DFT results

## GaInAg₂Pt₄ (space group P4/mmm), 1 + 1 superlattice
MACE-MPA-0 (machine-learned potential) results
arithmetic mean of the Voigt and Reuss shear moduli: 42.22 GPa
polycrystalline Young's modulus (Hill): 115.4 GPa
C11: 193.5 GPa
C12: 106.4 GPa
C13: 129.1 GPa
C33: 176.6 GPa

## clausthalite (lead selenide)
r2SCAN results
arithmetic mean of the Voigt and Reuss shear moduli: 29.53 GPa
polycrystalline Young's modulus (Hill): 74.39 GPa
C11: 128.1 GPa
C12: 13.29 GPa
C44: 18.29 GPa
Poisson's ratio νH in the Hill approximation: 0.260
measured: shear modulus = 25.3 GPa (300 K, from measured sound speeds, ultrasonic pulse-echo), Young's modulus = 64.3 GPa (polycrystal, PECS sintered, resonant ultrasound spectroscopy), C11 = 123.7 GPa (rock salt, 298 K), C12 = 19.8 GPa (rock salt, 195.8 K), C44 = 15.53 GPa (cubic, single crystal, 298 K), Poisson's ratio = 0.29 (300 K, from measured sound speeds, ultrasonic pulse-echo)

## Co3Ni3Pt2 (space group Pmmm), 1 + 1 superlattice
EAM (force field) results
arithmetic mean of the Voigt and Reuss shear moduli: 60.13 GPa
polycrystalline Young's modulus (Hill): 164.0 GPa
Poisson's ratio νH in the Hill approximation: 0.363
polycrystalline longitudinal sound velocity: 4.604 km/s
isotropic aggregate VS: 2.132 km/s
Debye temperature derived from elastic moduli: 315.3 K

## BiCu₂Ba₂As (space group P3̄m1), 2 + 2 superlattice
PET-MAD-S 1.6 (machine-learned potential) results
arithmetic mean of the Voigt and Reuss shear moduli: 28.21 GPa
polycrystalline Young's modulus (Hill): 71.29 GPa
Poisson's ratio νH in the Hill approximation: 0.264
polycrystalline longitudinal sound velocity: 3.601 km/s
isotropic aggregate VS: 2.040 km/s
Debye temperature derived from elastic moduli: 222.4 K

## InAlTi₂N (space group P2/c), 2 + 2 superlattice
PET-OMat-S (machine-learned potential) results
arithmetic mean of the Voigt and Reuss shear moduli: 35.82 GPa
polycrystalline Young's modulus (Hill): 96.38 GPa
Poisson's ratio νH in the Hill approximation: 0.345
polycrystalline longitudinal sound velocity: 5.319 km/s
isotropic aggregate VS: 2.586 km/s
Debye temperature derived from elastic moduli: 346.2 K

## Pt₂Ni₂Ti (space group P2/m), 1 + 1 superlattice
EAM (force field) results
arithmetic mean of the Voigt and Reuss shear moduli: 52.90 GPa
polycrystalline Young's modulus (Hill): 145.2 GPa
Poisson's ratio νH in the Hill approximation: 0.373
polycrystalline longitudinal sound velocity: 4.372 km/s
isotropic aggregate VS: 1.969 km/s
Debye temperature derived from elastic moduli: 277.5 K

## Ni₄PdCoFe₂ (space group P4/mmm), 1 + 1 superlattice
MACE-MPA-0 (machine-learned potential) results
arithmetic mean of the Voigt and Reuss shear moduli: 90.27 GPa
polycrystalline Young's modulus (Hill): 234.5 GPa
C11: 329.1 GPa
C12: 92.00 GPa
C13: 155.5 GPa
C33: 286.4 GPa

## Al₄RhPd (space group P4/nmm), 2 + 2 superlattice
MACE-MPA-0 (machine-learned potential) results
arithmetic mean of the Voigt and Reuss shear moduli: 35.06 GPa
polycrystalline Young's modulus (Hill): 95.12 GPa
Poisson's ratio νH in the Hill approximation: 0.356
polycrystalline longitudinal sound velocity: 5.531 km/s
isotropic aggregate VS: 2.612 km/s
Debye temperature derived from elastic moduli: 339.8 K

## Cu₂Pd₃Sb (space group Cmmm)
PET-MAD-S 1.6 (machine-learned potential) results
arithmetic mean of the Voigt and Reuss shear moduli: 43.86 GPa
polycrystalline Young's modulus (Hill): 118.2 GPa
highest phonon frequency at q = 0 for the cell used in the calculation: 183.4 cm⁻¹
Poisson's ratio νH in the Hill approximation: 0.347
polycrystalline longitudinal sound velocity: 4.212 km/s
isotropic aggregate VS: 2.037 km/s

## Cu₄AgCo (space group C2/m), 2 + 2 superlattice
EAM (force field) results
arithmetic mean of the Voigt and Reuss shear moduli: 29.57 GPa
polycrystalline Young's modulus (Hill): 82.27 GPa
Poisson's ratio νH in the Hill approximation: 0.391
polycrystalline longitudinal sound velocity: 4.282 km/s
isotropic aggregate VS: 1.811 km/s
Debye temperature derived from elastic moduli: 259.8 K

## AuCoCaSiGe (space group Imm2), 1 + 1 superlattice
PET-OMat-S (machine-learned potential) results
arithmetic mean of the Voigt and Reuss shear moduli: 39.96 GPa
polycrystalline Young's modulus (Hill): 103.7 GPa
highest phonon frequency at q = 0 for the cell used in the calculation: 347.7 cm⁻¹
Poisson's ratio νH in the Hill approximation: 0.298
polycrystalline longitudinal sound velocity: 4.344 km/s
isotropic aggregate VS: 2.330 km/s

## GaInAu₂Hf₂ (space group R3m), 1 + 1 superlattice
r2SCAN results
arithmetic mean of the Voigt and Reuss shear moduli: 58.92 GPa
polycrystalline Young's modulus (Hill): 153.8 GPa
Poisson's ratio νH in the Hill approximation: 0.305
polycrystalline longitudinal sound velocity: 4.135 km/s
isotropic aggregate VS: 2.188 km/s
Debye temperature derived from elastic moduli: 263.8 K

## PdPtNi2Ge2 (space group P4mm), 1 + 1 superlattice
PET-OMat-S (machine-learned potential) results
arithmetic mean of the Voigt and Reuss shear moduli: 40.87 GPa
polycrystalline Young's modulus (Hill): 113.6 GPa
highest phonon frequency at q = 0 for the cell used in the calculation: 279.3 cm⁻¹
Poisson's ratio νH in the Hill approximation: 0.390
polycrystalline longitudinal sound velocity: 4.483 km/s
isotropic aggregate VS: 1.905 km/s

## CdCo₂Nd (space group Pmma)
PET-OMat-S (machine-learned potential) results
arithmetic mean of the Voigt and Reuss shear moduli: 38.41 GPa
polycrystalline Young's modulus (Hill): 98.95 GPa
highest phonon frequency at q = 0 for the cell used in the calculation: 239.0 cm⁻¹
Poisson's ratio νH in the Hill approximation: 0.288
polycrystalline longitudinal sound velocity: 3.960 km/s
isotropic aggregate VS: 2.161 km/s

## cubic magnesium silicide
PBEsol results
arithmetic mean of the Voigt and Reuss shear moduli: 46.30 GPa
polycrystalline Young's modulus (Hill): 109.1 GPa
C11: 119.2 GPa
C12: 25.27 GPa
C44: 45.87 GPa
Poisson's ratio νH in the Hill approximation: 0.178
measured: shear modulus = 47.6 GPa (Voigt average from measured stiffnesses), Young's modulus = 110 GPa (resonant ultrasound), C11 = 121 GPa (single crystal, 298 K, adiabatic), C12 = 22 GPa (300 K), C44 = 46.4 GPa (300 K), Poisson's ratio = 0.18

## Sr2MnZnO2Se2 (space group P3m1)
PET-OMat-S (machine-learned potential) results
arithmetic mean of the Voigt and Reuss shear moduli: 25.50 GPa
polycrystalline Young's modulus (Hill): 66.18 GPa
C11: 93.06 GPa
C12: 42.01 GPa
C13: 36.65 GPa
C33: 76.91 GPa

## ZnMnSr₂O₂SeS (space group P3m1), 1 + 1 superlattice
PET-OMat-S (machine-learned potential) results
arithmetic mean of the Voigt and Reuss shear moduli: 26.27 GPa
polycrystalline Young's modulus (Hill): 68.21 GPa
C11: 96.13 GPa
C12: 42.78 GPa
C13: 38.63 GPa
C33: 78.47 GPa

## BiTaTi (space group P4/nmm)
PBEsol results
arithmetic mean of the Voigt and Reuss shear moduli: 71.63 GPa
polycrystalline Young's modulus (Hill): 182.3 GPa
C11: 214.5 GPa
C12: 102.7 GPa
C13: 84.02 GPa
C33: 230.6 GPa

## Ir₃SiGe (space group P2/m), 1 + 1 superlattice
PET-OMat-S (machine-learned potential) results
arithmetic mean of the Voigt and Reuss shear moduli: 84.89 GPa
polycrystalline Young's modulus (Hill): 225.9 GPa
Poisson's ratio νH in the Hill approximation: 0.331
polycrystalline longitudinal sound velocity: 4.744 km/s
isotropic aggregate VS: 2.386 km/s
Debye temperature derived from elastic moduli: 322.4 K

## Ca4Cu3Ag3Ga2 (space group R-3m), 1 + 1 superlattice
PET-OMat-S (machine-learned potential) results
arithmetic mean of the Voigt and Reuss shear moduli: 25.94 GPa
polycrystalline Young's modulus (Hill): 67.54 GPa
C11: 102.3 GPa
C12: 35.43 GPa
C13: 37.34 GPa
C33: 86.75 GPa

## BiEr₂Se (space group R3̄m)
SevenNet-0 (machine-learned potential) results
arithmetic mean of the Voigt and Reuss shear moduli: 23.37 GPa
polycrystalline Young's modulus (Hill): 63.60 GPa
C11: 108.5 GPa
C12: 58.82 GPa
C13: 65.16 GPa
C33: 91.71 GPa

## In₄NiCuAg₂ (space group P6̄m2), 1 + 1 superlattice
MACE-MPA-0 (machine-learned potential) results
arithmetic mean of the Voigt and Reuss shear moduli: 8.72 GPa
polycrystalline Young's modulus (Hill): 25.00 GPa
C11: 64.19 GPa
C12: 58.93 GPa
C13: 54.47 GPa
C33: 120.9 GPa

## Ba₂H₂O₂BrCl (space group P3m1), 1 + 1 superlattice
PBEsol results
arithmetic mean of the Voigt and Reuss shear moduli: 9.69 GPa
polycrystalline Young's modulus (Hill): 26.44 GPa
highest phonon frequency at q = 0 for the cell used in the calculation: 3645 cm⁻¹
Poisson's ratio νH in the Hill approximation: 0.364
polycrystalline longitudinal sound velocity: 3.367 km/s
isotropic aggregate VS: 1.555 km/s

## Pt₃RuNb₂ (space group R3̄m)
PET-OMat-S (machine-learned potential) results
arithmetic mean of the Voigt and Reuss shear moduli: 110.2 GPa
polycrystalline Young's modulus (Hill): 285.3 GPa
C11: 405.9 GPa
C12: 180.6 GPa
C13: 136.3 GPa
C33: 375.5 GPa

## B2 WMo, 1 + 1 superlattice
EAM (force field) results
arithmetic mean of the Voigt and Reuss shear moduli: 137.4 GPa
polycrystalline Young's modulus (Hill): 356.9 GPa
Poisson's ratio νH in the Hill approximation: 0.299
polycrystalline longitudinal sound velocity: 5.723 km/s
isotropic aggregate VS: 3.067 km/s
Debye temperature derived from elastic moduli: 405.5 K

## Li4ReWS6 (space group R-3), 1 + 1 superlattice
PET-OMat-S (machine-learned potential) results
arithmetic mean of the Voigt and Reuss shear moduli: 58.13 GPa
polycrystalline Young's modulus (Hill): 141.7 GPa
highest phonon frequency at q = 0 for the cell used in the calculation: 446.1 cm⁻¹
Poisson's ratio νH in the Hill approximation: 0.218
polycrystalline longitudinal sound velocity: 5.465 km/s
isotropic aggregate VS: 3.281 km/s

## LaYTa2O8 (space group Cm), 1 + 1 superlattice
SevenNet-l3i5 (machine-learned potential) results
arithmetic mean of the Voigt and Reuss shear moduli: 60.45 GPa
polycrystalline Young's modulus (Hill): 153.1 GPa
highest phonon frequency at q = 0 for the cell used in the calculation: 841.5 cm⁻¹
Poisson's ratio νH in the Hill approximation: 0.266
polycrystalline longitudinal sound velocity: 5.137 km/s
isotropic aggregate VS: 2.899 km/s

## InScN₂ (space group P4̄m2), 1 + 1 superlattice
SevenNet-0 (machine-learned potential) results
arithmetic mean of the Voigt and Reuss shear moduli: 46.99 GPa
polycrystalline Young's modulus (Hill): 125.7 GPa
Poisson's ratio νH in the Hill approximation: 0.338
polycrystalline longitudinal sound velocity: 6.139 km/s
isotropic aggregate VS: 3.037 km/s
Debye temperature derived from elastic moduli: 408.8 K

## BaSrAg4Pd2 (space group C2/m), 2 + 2 superlattice
PET-OMAD-S (machine-learned potential) results
arithmetic mean of the Voigt and Reuss shear moduli: 18.07 GPa
polycrystalline Young's modulus (Hill): 47.48 GPa
Poisson's ratio νH in the Hill approximation: 0.314
polycrystalline longitudinal sound velocity: 2.881 km/s
isotropic aggregate VS: 1.500 km/s
Debye temperature derived from elastic moduli: 177.1 K

## InBiAsP (space group R3m), 1 + 1 superlattice
PET-OMAD-S (machine-learned potential) results
arithmetic mean of the Voigt and Reuss shear moduli: 24.99 GPa
polycrystalline Young's modulus (Hill): 66.05 GPa
C11: 81.12 GPa
C12: 44.45 GPa
C13: 47.55 GPa
C33: 127.5 GPa

## CaCdP (space group C2/m)
PET-OMat-S (machine-learned potential) results
arithmetic mean of the Voigt and Reuss shear moduli: 25.63 GPa
polycrystalline Young's modulus (Hill): 65.51 GPa
highest phonon frequency at q = 0 for the cell used in the calculation: 259.4 cm⁻¹
Poisson's ratio νH in the Hill approximation: 0.278
polycrystalline longitudinal sound velocity: 4.500 km/s
isotropic aggregate VS: 2.494 km/s

## Cr2Ru3Rh3Zn4 (space group Pmmm), 1 + 1 superlattice
MACE-MPA-0 (machine-learned potential) results
arithmetic mean of the Voigt and Reuss shear moduli: 70.23 GPa
polycrystalline Young's modulus (Hill): 185.9 GPa
Poisson's ratio νH in the Hill approximation: 0.323
polycrystalline longitudinal sound velocity: 5.198 km/s
isotropic aggregate VS: 2.656 km/s
Debye temperature derived from elastic moduli: 371.3 K